Simulation summary

formula & space group & case & theory & remark & volume per atom [Å3/atom] & experimental value \\
\hline
β-CuCl & - & - & PBEsol+U & - & 18.6 & volume 21.25 Å³/atom (diffraction) \\
ordered AlP$_{0.25}$As$_{0.25}$Sb$_{0.5}$ & Cm & biaxial ε$_∥$ = +2%, (100) plane & DFT (PBEsol) & - & 26.1 & - \\
ordered Ga$_{0.5}$Al$_{0.5}$N & P3m1 & 50% unlike-species pairs, P3m1 ordering & PBE+D3 & - & 11.3 & - \\
GeSiCSn & Pmn2$_1$ & uniaxial strain ε = +3% along [100] & SevenNet-l3i5 (machine-learned potential) & - & 17.6 & - \\
ordered GaP$_{0.5}$Sb$_{0.5}$ & P$\bar{4}$m2 & biaxial ε$_∥$ = -2.4%, (001) plane & CHGNet 0.3.0+D3(BJ) (machine-learned potential) & doubtful: it relaxed to a cell whose proportions differ from the given one's by over 8% & 23.4 & - \\
Na$_2$SiBrI$_5$ & I4mm & - & MACE-MPA-0 (machine-learned potential) & - & 40.5 & - \\
ordered Cs$_{0.5}$Rb$_{0.5}$Cl$_{0.75}$Br$_{0.25}$ & P4mm & biaxial ε$_∥$ = -0.8%, (100) plane & DFT (PBE) & - & 35.6 & - \\
RbPdIn & F-43m & at 1.5 GPa & MACE-MPA-0 (machine-learned potential) & - & 29.7 & - \\
LaLuY$_2$O$_6$ & Pm & uniaxial strain ε = -3% along [010] & DFT (PBEsol) & - & 13.7 & - \\
ordered CeAlGe$_{0.5}$Si$_{0.5}$ & Imm2 & - & DFT (PBE) & - & 22.0 & - \\
MgCdNi4O8 & F-43m & - & DFT-LDA & - & 10.0 & - \\
Pt$_3$NiAl$_4$ & R3 & - & DFT (PBEsol) & - & 13.9 & - \\